## Sr2Lu2O5 [P4/mmm]
r2SCAN results
calculated E$_g$ (direct): 2.770 eV

## BaZnO$_2$ [P3$_1$21], -0.8% biaxial strain in the (10-10) plane
mBJ results
calculated E$_g$ (direct): 4.192 eV

## C10H8I2N2Pt [C2/c], at 2 GPa
rev-vdW-DF2 results
calculated E$_g$ (direct): 1.446 eV

## AgAlS$_2$ [R3m]
HSEsol results
calculated E$_g$ (direct): 2.712 eV
directional harmonic mean hole mass ⟨1/m$_h$*⟩⁻¹: 0.607 mₑ
median energy of optical transitions: 6.879 eV
experimental value: AgAlS2 (I-42d): band gap = 3.13 eV (single crystal, room-temperature gap)

## InAlPSb [P3m1], on the lattice of InGaPSb
HSE06 results
calculated E$_g$ (direct): 0.781 eV

## C$_7$H$_3$ClN$_2$O$_2$ [P$\bar{1}$], at 4.5 GPa
GW (G0W0 from HSE06) results
calculated E$_g$ (direct): 5.239 eV

## In3Ga2P4As [I-4m2]
r2SCAN results
calculated E$_g$ (direct): 1.014 eV

## C$_9$H$_5$F$_3$MoO$_3$ [P1], at 2 GPa
DD-r2SCANH results
calculated E$_g$ (direct): 5.771 eV

## Be2HgSSe2 [Cmc21]
SCAN0 results
calculated E$_g$ (direct): 3.779 eV

## PbS [P6$_3$mc]
r2SCAN+rVV10 results
calculated E$_g$ (direct): 0.587 eV
experimental value: PbS (rocksalt, Fm-3m): smallest direct gap = 0.41 eV (300 K)

## Cd2InSbO6 [R3], +0.75% uniaxial strain along [0001]
r2SCAN+D3(BJ) results
calculated E$_g$ (direct): 1.372 eV

## Al5Sb3Se3 [Pmm2], +1.6% uniaxial strain along [010]
HSE06 results
calculated E$_g$ (direct): 1.459 eV
directional harmonic mean hole mass ⟨1/m$_h$*⟩⁻¹: 0.283 mₑ
energy relative to the unstrained structure: 1.582 meV atom⁻¹
uniaxial normal stress (compression negative): 1.135 GPa